Calculated properties

ordered Ba$_{0.8}$Sr$_{0.2}$Te (#166) was studied in PET-MAD-S 1.6 (machine-learned potential) (remark: without LO-TO splitting), where its maximum zone-center phonon frequency (no LO-TO splitting) equals 144 cm^-1. GaSc7N8 (R-3m) was studied in SevenNet-0 (machine-learned potential), where its modulus of rigidity (Hill average) equals 98.88 GPa, its VRH-averaged elastic modulus E equals 252.5 GPa, its elastic stiffness constant C$_{11}$ equals 321.2 GPa, its elastic stiffness constant C$_{12}$ equals 127.5 GPa, its elastic stiffness constant C$_{13}$ equals 113.9 GPa and its elastic stiffness constant C$_{33}$ equals 343.6 GPa. ScAuPd$_{4}$ (#216) (on the lattice of ErAuPd4) was studied in GGA-PBEsol, where its polycrystalline longitudinal sound velocity equals 4.400 km/s, its transverse acoustic velocity v$_{T}$ in polycrystalline form equals 2.280 km/s and its θ$_{D}$ from the mean sound velocity equals 296.2 K. ZrNb2Al4 (I4/mmm) was studied in HSE, where its N(E) within ~0.2 eV of E$_{F}$ equals 0.192 states/eV per atom. Within RPA@r2SCAN, NiAu$_{2}$ (#63) is found to have an energy difference ΔE with respect to the I4/mmm ordered configuration of 42.01 meV per atom. Within HSE, ordered Hf$_{0.25}$Ti$_{0.75}$O$_{2}$ (#71) is found to have a conduction-band effective mass of 1.00 m_0. Within r²SCAN, MnIrZn$_{4}$ (#12) (+1.5% uniaxial strain along [100], other dimensions held) is found to have a magnetic moment per atom of 0.0 Bohr magnetons per atom. Within r²SCAN, In$_{2}$Ga$_{2}$N$_{3}$As (#156) (+1.6% uniaxial strain along [0001], other dimensions held) is found to have a mean nearest-neighbour distance of 2.080 Å, a shortest N–X distance (X in the first shell) of 1.946 Å and a d$_{max}$ from N to its first coordination shell of 2.199 Å. Within DFT-LDA, Na$_{2}$ZrSeO$_{6}$ (#148) (+1% biaxial strain in the (0001) plane) is found to have a calculated energy band gap of 1.9 eV. Within PET-MAD-S 1.6+D3(BJ) (machine-learned potential), K$_{2}$CaI$_{4}$ (#139) is found to have a minimum optical phonon frequency ω$_{min}$ at the Γ point (imaginary modes negative) of -29.83 cm^-1. Ti$_{4}$AuIn$_{3}$ (#123) was studied in SevenNet-l3i5 (machine-learned potential), where its ΔH$_{f}$ equals -0.3 eV per atom. Mn$_{4}$NiC$_{2}$As (#187) was studied in GGA-PBEsol, where its transverse acoustic velocity v$_{T}$ in polycrystalline form equals 3.308 km/s and its θ$_{D}$ from the mean sound velocity equals 503.4 K. Within WC, Mg$_{2}$Sc$_{2}$O$_{5}$ (#194) is found to have a calculated minimum vertical band gap of 3.432 eV. B2 strontium oxide (at 15 GPa) was studied in PBEsol+D3 (remark: doubtful), where its hole effective mass m$_{h}$* harmonically averaged over directions equals 0.701 m_0. BaRuNi3O8 (R-3m) was studied in HSE, where its magnetic moment per atom equals 0.5 Bohr magnetons per atom. Within AM05, PdPtSi2 (P4mm) is found to have a N(E) within ~0.2 eV of E$_{F}$ of 0.192 states/eV per atom and an average electron speed at the Fermi level of 7.269 10⁵ m/s. ordered In$_{0.5}$Ga$_{0.5}$Te$_{0.75}$S$_{0.25}$ (#65) was studied in DFT-LDA (remark: doubtful: it includes the strain energy of another functional's geometry), where its ΔH$_{f}$ equals -0.3 eV per atom. L12 TiPd3 (Pm-3m) was studied in r²SCAN, where its lattice parameter a equals 3.893 Å, its mass per unit volume equals 10.33 g/cm3 and its mean nearest-neighbour distance equals 2.753 Å. As measured, it has a = 3.82 Å (diffraction). Within HSE, CdSrSc4O8 (P-31m) is found to have a calculated energy band gap of 2.0 eV. Hf$_{2}$AlN (#160) was studied in r²SCAN, where its V/N equals 16 A^3/atom. Within WC, CdO (Fm-3m) (+1% biaxial strain in the (110) plane) is found to have a V/N of 13 A^3/atom. When unstrained CdO (Fm-3m) is measured, the volume is 12.94 Å³/atom (diffraction). Within PET-MAD-S 1.6 (machine-learned potential), ZnPb$_{3}$S$_{3}$Se (#47) (remark: without LO-TO splitting) is found to have a maximum zone-center phonon frequency (no LO-TO splitting) of 247 cm^-1. Within DFT-LDA, CeGd2In3 (P4/mmm) is found to have a magnetic moment per atom of 2.5 Bohr magnetons per atom. LiHfCoGe (F-43m) was studied in WC, where its minimum optical phonon frequency ω$_{min}$ at the Γ point (imaginary modes negative) equals 185.6 cm^-1.